crystal	symmetry	case	functional	remark	result	experiment
Hf2IrNi3Si4	P-4m2	Al substituting for Ni (8-fold site), 1 in 12	r2SCAN	-	density of states within about 0.4 eV of the Fermi level 0.327 states/eV per atom	-
Cd2HfSnO6	R3	neutral interstitial lithium (Li_i), 30-atom cell, from the pure elements	HSE06	doubtful: it includes the strain energy of another functional's geometry	formation energy 0.95 eV	-
Au2HgSiSTe2Se	Cm	-	r2SCAN	-	formation energy -0.16 eV/atom	-
L12 NbRu3	Pm-3m	gold substitutional on ruthenium (Au_Ru), 1 in 24	PBEsol	-	substitution energy -0.22 eV	-
MgCdSTe	I212121	Cl substituting for S, 1 in 8	r2SCAN+D3(BJ)	-	substitution energy 0.90 eV	-
BeHg5Te6	Cm	(010) surface, 6.7 Å film	BLYP	-	ionization energy 4.79 eV	-
SrAu2SnSeS3	P1	-	PBEsol	-	formation energy -0.68 eV/atom	-
Ba2Nb5O9	P4/mmm	fluorine substitutional on oxygen (F_O) (site 4 of 4), 1 in 18	BEEF-vdW	-	density of states within about 0.4 eV of the Fermi level 0.260 states/eV per atom	-
Lu2ZrO5(110)	Cmcm	7.6 Å film	rev-vdW-DF2	-	electron affinity 2.26 eV	-
FrCuF3	I4/mcm	gallium substitutional on copper (Ga_Cu), 1 in 6	r2SCAN	-	substitution energy -3.63 eV	-
TaSn2S2Se4	C2/m	sheet, 2 layers	SG4	-	density of states within about 0.2 eV of the Fermi level 0.194 states/eV per atom	-
titanium diselenide	R-3m	-	PBEsol+DMFT	-	largest lasting moment of a d shell in the paramagnet 0.056 μB; largest instantaneous moment of a d shell 1.466 μB; mass enhancement of the quasiparticles 1.099	-
Cu3SbS4	Pmn21	lead substitutional on copper (Pb_Cu) (site 1 of 2), 1 in 12	HSEsol	-	density of states within about 0.4 eV of the Fermi level 0.303 states/eV per atom	-
Ba8Au5Ag	I-4	-	r2SCAN+SOC	-	density of states within about 0.4 eV of the Fermi level 0.764 states/eV per atom	-
CaMg6Zn6	P6/mmm	neutral vacant magnesium site (Va_Mg) (12-fold site), 39-atom cell, from the pure elements	r2SCAN+D3(BJ)	-	formation energy 0.68 eV	-
MgZn2-type BaMg2	-	-	PET-MAD-S 1.6 (machine-learned potential)	-	formation energy -0.13 eV/atom	formation enthalpy = -6.4 kJ/mol (MgZn2 type (C14), 298 K)
Ca2PtPd(110)	Fm-3m	7.3 Å film	r2SCAN	-	calculated band gap 0.00 eV	-
MgLaNiAl(110)	Cmc21	11.9 Å film	r2SCAN	-	density of states within about 0.2 eV of the Fermi level 0.572 states/eV per atom	-
spinel nickel germanate	-	antimony substitutional on nickel (Sb_Ni), 1 in 8	PBEsol+DMFT	-	largest lasting moment of a d shell in the paramagnet 1.888 μB; largest instantaneous moment of a d shell 1.922 μB	-
MoRu2	P63/mmc	-	MACE-MPA-0 (machine-learned potential)	-	volume 14.4 Å³/atom	-
2H beta-CuCNS	-	cadmium substitutional on copper (Cd_Cu), 1 in 8	HSE06	-	calculated widest gap near the Fermi level 2.075 eV; calculated gap between filled and empty levels 0.000 eV	undoped CuCNS (P63mc): band gap = 3.6 eV
Nb5W3	Cmmm	-	HSE06	-	density of states within about 0.4 eV of the Fermi level 0.775 states/eV per atom; highest zone-centre vibration of the computed cell 262.9 cm⁻¹	-
BaSrPt	F-43m	aluminum substitutional on platinum (Al_Pt), 1 in 8	r2SCAN	-	lattice constant a 7.601 Å; mean distance from the doped site to its 8 nearest neighbours 3.388 Å; change in volume per atom 2.886 %	-
RbKCdO2(110)	I4mm	11.3 Å film	r2SCAN	-	ionization energy 4.08 eV	-
IrPTe	Pbca	-	PET-MAD-S 1.6 (machine-learned potential)	-	volume 19.0 Å³/atom	-
Zr3V2Ag	P4/mmm	-	HSE06	-	density of states within about 0.4 eV of the Fermi level 1.035 states/eV per atom	-
Ir3Rh(0001)	P63/mmc	6.6 Å film	PBEsol	-	density of states within about 0.2 eV of the Fermi level 1.699 states/eV per atom	-
IrGe4	P3121	indium substitutional on germanium (In_Ge) (site 2 of 3), 1 in 24	r2SCAN	-	substitution energy 0.25 eV	-
Cs2TlAs(010)	P21/m	9.9 Å film	PBEsol+D3(BJ)	doubtful: it includes the strain energy of another functional's geometry	surface energy 0.39 J/m2	-
V8Ru	I4/mmm	(101) surface, 5.6 Å film	HSE06	-	density of states within about 0.2 eV of the Fermi level 0.902 states/eV per atom	-
Ni4Al	-	(001) film, about 7 Å thick, with In for the outermost Al	PBEsol	-	work function 4.77 eV	-
In2HfSe3	P21/m	2D sheet, 2 layers	LDA	doubtful: the gap is so narrow that the bands may be inverted	mean electron effective mass 0.46 m_e	-